## AuBa2Ca (P4/mmm), lattice fixed to that of Ba2SrAu
HSE06 results
DOS within ~0.2 eV of E_F: 1.004 states/eV per atom
Fermi velocity averaged over the Fermi surface: 3.232 10⁵ m/s

## Br4ClIIn2 (P1)
PET-OMat-S+D3(BJ) (machine-learned potential) results
lowest zone-center optical phonon frequency (negative if imaginary): 47.42 cm-1

## Hf2N2Ti (R-3m), [0001], [1-100] shear strain component = +2.25%
PBEsol results
lowest zone-center optical phonon frequency (negative if imaginary): 73.68 cm-1

## FeHfSb2 (P-3m1)
r2SCAN results
length of lattice vector a: 4.106 Å
unit cell dimension c: 5.640 Å
ρ: 9.634 g/cm^3
mean distance to the closest neighbouring atom: 2.672 Å
average distance from Fe to its 6 nearest neighbors: 2.623 Å

## ordered Ga0.2Al0.8Sb (I-4m2)
r2SCAN results
lowest zone-center optical phonon frequency (negative if imaginary): 50.91 cm-1
mean phonon thermal conductivity κ_ph at a temperature of 300 K: 38.03 W/mK
lattice contribution to the thermal conductivity normal to the c axis at room temperature: 43.34 W/mK
average κ_L at room temperature (isotopically pure): 38.96 W/mK

## MnO3Sr2 (Immm), +0.5% [010] uniaxial strain
SevenNet-0 (machine-learned potential) results
lowest zone-center optical phonon frequency (negative if imaginary): 73.96 cm-1

## Cu2NiSn2 (P-6m2)
SOGGA results
V/N: 15.8 Å^3/atom

## Lu2S2Se (Immm)
HSE06 results
V/N: 26.0 Å^3/atom

## Ti3Ag5 (Amm2)
SCAN+rVV10 results
calculated energy band gap: 0.00 eV

## Zr2AlC MAX phase (P63/mmc)
SCAN results
V/N: 17.3 Å^3/atom

## ordered Sn0.5Ge0.5 (Pmna)
HSEsol results
calculated energy band gap: 0.00 eV

## In4P3Bi (Amm2), on the lattice of In4As3Bi
PBEsol results
remark: without LO-TO splitting
highest-frequency Γ mode without LO–TO splitting: 272 cm-1

## AsGa3NSb (Cc)
PET-OMAD-S (machine-learned potential) results
K_0: 76 GPa

## Sc4Te7Se (P1)
r2SCAN results
E_f: -1.21 eV/atom

## AlAsIn2P2 (P3m1)
r2SCAN results
remark: without LO-TO splitting
highest-frequency Γ mode without LO–TO splitting: 428 cm-1

## NaBiHf2O6 (Imm2)
PBEsol results
average electronic part of the relative permittivity: 5.361
n_∞ (orientational average): 2.315

## SeTeV (P3m1)
rVV10 results
remark: without LO-TO splitting
highest-frequency Γ mode without LO–TO splitting: 273 cm-1

## Fr2AsOCl4F (I4mm), -2.4% uniaxial strain along [001]
HSE06 results
remark: doubtful
length of lattice vector a: 7.261 Å
unit cell dimension c: 10.50 Å

## Al6CaPd (P4/mmm)
MACE-MPA-0 (machine-learned potential) results
K_0: 75 GPa

## C11b AlCr2
MACE-MPA-0 (machine-learned potential) results
remark: without LO-TO splitting
highest-frequency Γ mode without LO–TO splitting: 343 cm-1

## ordered Zn0.4Hg0.6Te (I-4m2)
r2SCAN results
calculated energy band gap: 0.24 eV

## lead hafnate (R3m)
PET-OMat-S+D3(BJ) (machine-learned potential) results
V/N: 14.3 Å^3/atom
expt.: PbHfO3 (Pbam): volume = 13.97 Å³/atom (diffraction)

## HgMg3S2Te2 (R3m)
r²SCAN+rVV10 results
electron effective mass: 0.14 mₑ

## YCd2AsO6 (R3)
r2SCAN results
ρ: 6.653 g/cm^3
mean distance to the closest neighbouring atom: 1.957 Å
length of lattice vector a: 5.476 Å
unit cell dimension c: 13.97 Å
As-site bond length averaged over the 6 nearest neighbours: 1.849 Å